Calculated properties

[DFT (PBEsol)] NaLa2RuO6 (space group C2/m) (remark: not the ground state): ΔHf = -2.40 eV per atom
[DFT (PBEsol)] In2 N4 Sc1 Y1 (space group No. 12), -2.4% biaxial strain in the (001) plane: εs = 49.3
[GFN1-xTB (tight binding)] α-PbO2-type TiO₂, +1.8% shear strain between [001] and [100]: calculated energy band gap = 2.03 eV [expt.: TiO2 (Pbcn): optical gap = 3.18 eV (nanostructure, roughly, taken as an indirect gap, at an unstated temperature, by EELS and diffuse reflectance, on a nanocrystalline powder)]
[DFT (PBEsol)] Mg2 Pb2 S5 Sn1 (space group No. 160), -2.4% uniaxial strain along [0001]: total energy per atom referenced to zero strain = 2.862 meV per atom, uniaxial normal stress (compression negative) = -1.689 GPa